At the WC level, hexagonal CsNiF3 [P63/mmc] (spins ferromagnetic) shows a maximum local spin moment of 1.663 μ_B. In experiments on CsNiF3 (P63/mmc), the ordered moment is 2.26 μB (for Ni, neutron diffraction).
At the DFT (r2SCAN) level, potassium nickel rhodium chloride (KNiRhCl6) [P-31m, trigonal] shows a maximum local spin moment of 1.479 μ_B.
At the M06-SX level, BaIrPtO6 [P312] (-0.5% biaxial strain in the (0001) plane) shows a maximum local spin moment of 1.609 μ_B.
According to TPSS, manganese gallium selenide (MnGa2Se4) [I-4, tetragonal] (-0.5% uniaxial strain parallel to [001]) has a maximum local spin moment of 4.295 μ_B, a ΔE vs. the undeformed cell of 0.063 meV/atom and an applied uniaxial stress (σ > 0 for tension) of -0.143 GPa. As measured, unstrained MnGa2Se4 (I-4) has an ordered moment of 4.8 μB (for Mn, neutron powder diffraction at 4.2 and 3 K).
According to r2SCANh, rubidium iron fluoride (RbFeF6) [R-3m, rhombohedral] (parallel spin alignment) has a maximum local spin moment of 2.674 μ_B.
According to WC, CrCsO6Te [P312, trigonal] (at a pressure of 5 GPa) has a maximum local spin moment of 0.952 μ_B.
According to hybrid DFT (HSE06), MnAlBSnO6 [R3] (on the lattice of HgAlBSnO6) has a maximum local spin moment of 4.588 μ_B.
According to DFT (LDA), iron nickel fluoride (FeNiF6) [R-3, rhombohedral] has a maximum local spin moment of 3.511 μ_B.
According to PBE+U, the Eu-Ni-Ga compound EuNi10Ga3 [Fmm2, orthorhombic] has a maximum local spin moment of 6.690 μ_B.
At the HSE03 level, cobalt copper oxide (CoCuO4) [I4_1md, tetragonal] (at a pressure of 4 GPa) shows a maximum local spin moment of 0.814 μ_B.
According to DFT (LDA), nickel rhenium oxide (NiRe2O8) [P-3, trigonal] (120° magnetic spiral) has a maximum local spin moment of 1.540 μ_B and a ΔE with respect to the FM-start solution of 0.079 meV per Ni atom.
At the DFT-PBEsol level, AuCe2CuO2S2 [P2_1/m, monoclinic] (cell parameters taken from Ce2CuAgO2S2) shows a maximum local spin moment of 0.610 μ_B.